Computed values

face-centered cubic Cu(111) surface, 12.6 Å thick layer by LDA -> work function 5.21 eV [measured: work function = 4.94 eV (fcc, (111) face, photoemission spectral width with He I)]
Pd3PtTe4 in P-3m1, (10-10) surface, 10.8 Å film by PBE -> work function 4.70 eV
nickel germanide Ni2Ge in #194, (10-10) surface plane, 6.9 Å thick layer by PBEsol -> work function 4.80 eV
Fe-Co compound FeCo2 in #63, (001) surface plane, 6.1 Å thick layer by PBEsol -> work function 5.13 eV
NaFeAs in P4/nmm, (100) surface, 5.9 Å film by PBEsol (remark: doubtful) -> work function 2.91 eV [measured: NaFeAs (P4/nmm): work function = 2.45 eV (on the (001) face, by laser photoemission, on a cleaved crystal)]
B2 PdAl in Pm-3m, (110) surface, 6.5 Å film by PBEsol -> work function 4.77 eV
W2MoSi6 in C222, (001) surface, 6.6 Å film by HSEsol -> work function 4.49 eV
Co-Pd-Ni compound CoPdNi, (11-20) film, approx. thickness 8 Å, In instead of the outermost Pd by r2SCAN -> work function 4.27 eV
ordered TaAs0.5P0.5(010) surface in #44, 5.1 Å thick layer by LDA -> work function 4.59 eV
1T-CrTe2 in #164, sheet, number of layers: 3 by HSE06 (remark: doubtful: this k-mesh is coarse for a metal) -> work function 5.71 eV
HfSn2S5Se, phosphorus on the sulfur site (PS) (site 3 of 5) in a sheet, P doping level: 10% by PBEsol (remark: doubtful) -> work function 6.27 eV
MoRu3 in P63/mmc, (0001) surface, 8.6 Å film by r2SCAN -> work function 4.66 eV
Pt-Pd-Zn compound PtPdZn2 in #63, (001) surface plane, 6.1 Å thick layer by PBEsol -> work function 4.72 eV
O'3-NaNiO2(100) surface, 7.5 Å thick layer by r2SCAN (remark: doubtful: the cells may differ in a second way, such as a distortion that only some of them made, so their differences needn't come from the stated change) -> work function 5.76 eV
Cu-Mn-Sn compound Cu2MnSn in #63, (001) surface plane, 6.5 Å thick layer by r2SCAN -> work function 4.41 eV
Ni-Al compound NiAl, (110) film, approx. thickness 8 Å, Pt instead of the outermost Al by PBEsol -> work function 5.23 eV
AgSb2AlSe5 in #156, sheet, number of layers: 2 by LDA (remark: doubtful) -> work function 4.24 eV
strontium calcium nitride SrCaN in #10, (110) surface plane, 12.6 Å thick layer by PBEsol -> work function 2.24 eV
TiSi, (010) film, about 8 Å thick, with Ta for the outermost Ti by PBE -> work function 3.93 eV
PtPdGeSi(100) surface in #31, 7.2 Å thick layer by r2SCAN+rVV10 -> work function 4.80 eV
V-Ni compound VNi2, (001) film, approx. thickness 8 Å, Pt instead of the outermost Ni by PBEsol -> work function 5.24 eV
AgCuIn4 in Cmme, (110) surface, 7.0 Å film by optB88-vdW -> work function 4.27 eV
IrNiSi2, (010) film, about 12 Å thick (on the ordered crystal's own axes) by PBE -> work function 4.66 eV
NbGeSb(100) surface in #129, 9.2 Å thick layer by PBE -> work function 4.36 eV